{"formula": "chalcopyrite CuBSe₂", "sg": "I4̄2d", "case": "Cu-site Pd, dopant: Pd, 25%", "xc": "hybrid DFT (HSE06)", "remark": "doubtful", "theoretical max. energy gap near EF [eV]": 0.817}
{"formula": "tetragonal zinc aluminum telluride", "sg": "P4̄2m", "case": "Al-site Ni, 1/8 substitution", "xc": "r2SCAN+rVV10", "theoretical max. energy gap near EF [eV]": 1.273, "theoretical energy gap between occupied and unoccupied states [eV]": 0.242}
{"formula": "In3Ga2As2Sb3", "sg": "Imm2", "case": "neutral As vacancy (next to 4 Ga), 30-atom cell", "xc": "DFT (r2SCAN)", "theoretical max. energy gap near EF [eV]": 0.331, "theoretical energy gap between occupied and unoccupied states [eV]": 0.000}
{"formula": "triclinic Cs₂PbO₂", "sg": "P1̄", "case": "Cs-site K (site 3 of 4), 1/16 substitution", "xc": "DFT (r2SCAN)", "theoretical max. energy gap near EF [eV]": 2.151, "theoretical energy gap between occupied and unoccupied states [eV]": 2.151}
{"formula": "antifluorite dimagnesium silicide", "xc": "hybrid DFT (HSE06)", "theoretical max. energy gap near EF [eV]": 0.597, "theoretical energy gap between occupied and unoccupied states [eV]": 0.597, "experiment": "band gap 0.78 eV (antifluorite)"}
{"formula": "rutile SnO2", "sg": "P42/mnm", "case": "Se substituting for O, 1 in 16", "xc": "M08-HX", "theoretical max. energy gap near EF [eV]": 4.836, "theoretical energy gap between occupied and unoccupied states [eV]": 4.836, "experiment": "undoped SnO2 (rutile, P42/mnm): band gap 3.5 eV"}
{"formula": "wurtz-stannite CZSiS", "case": "Si-site B, 1/4 substitution", "xc": "hybrid DFT (HSE06)", "theoretical max. energy gap near EF [eV]": 2.655, "theoretical energy gap between occupied and unoccupied states [eV]": 0.000, "experiment": "undoped Cu2ZnSiS4 (orthorhombic, wurtzite-derived, Pmn21): band gap 3.04 eV"}
{"formula": "tetragonal Cs₂BiCl₅", "sg": "I4mm", "case": "neutral Bi monovacancy, periodic cell with 32 atoms", "xc": "DFT (PBEsol)", "theoretical max. energy gap near EF [eV]": 1.395, "theoretical energy gap between occupied and unoccupied states [eV]": 0.559}
{"formula": "In5GaTeSe5", "sg": "P3m1", "xc": "HSE06+D3(BJ)", "theoretical max. energy gap near EF [eV]": 0.895, "theoretical energy gap between occupied and unoccupied states [eV]": 0.895}
{"formula": "SrPb3S4", "sg": "Cmmm", "case": "Cl substituting for S (next to 5 Pb and 1 Sr), 1 in 16", "xc": "DFT (PBEsol)", "theoretical max. energy gap near EF [eV]": 0.617, "theoretical energy gap between occupied and unoccupied states [eV]": 0.000}
{"formula": "trigonal SrBi₂O₆", "sg": "P3̄1m", "case": "Sr-site Y, 1/6 substitution", "xc": "hybrid DFT (HSE06)", "theoretical max. energy gap near EF [eV]": 2.472, "theoretical energy gap between occupied and unoccupied states [eV]": 0.000, "experiment": "undoped SrBi2O6 (P-31m): optical gap 2.0 eV (diffuse reflectance)"}
{"formula": "Sr2ZrMnO6", "sg": "Fm-3m", "case": "F substituting for O, 1 in 24", "xc": "hybrid DFT (HSE06)", "remark": "not the ground state; doubtful", "theoretical max. energy gap near EF [eV]": 1.746}
{"formula": "monoclinic In₅As₃S₃", "sg": "Pm", "case": "In-site Sn (next to 4 As), 1/15 substitution", "xc": "DFT (PBEsol)", "theoretical max. energy gap near EF [eV]": 0.253, "theoretical energy gap between occupied and unoccupied states [eV]": 0.000}
{"formula": "silicon(II) sulfide", "case": "freestanding sheet", "xc": "DFT (PBEsol)", "theoretical max. energy gap near EF [eV]": 0.204, "theoretical energy gap between occupied and unoccupied states [eV]": 0.204}
{"formula": "tetragonal Sn₂TiO₄", "sg": "P4₂/mbc", "case": "Ti-site As, 1/4 substitution", "xc": "DD-r2SCANH", "remark": "doubtful: the k-mesh, or the interpolation on it, may be too coarse", "theoretical max. energy gap near EF [eV]": 0.774, "net spin magnetisation per cell [μ_B]": 0.000, "maximum local spin moment [μ_B]": 0.000, "experiment": "undoped Sn2TiO4 (P42/mbc): band gap 1.5 eV (powder, surface photovoltage spectroscopy)"}
{"formula": "orthorhombic Na₂FeBr₄", "sg": "Cmmm", "case": "Br-site Te (4-fold site), 1/16 substitution", "xc": "DFT (r2SCAN)", "theoretical max. energy gap near EF [eV]": 0.622}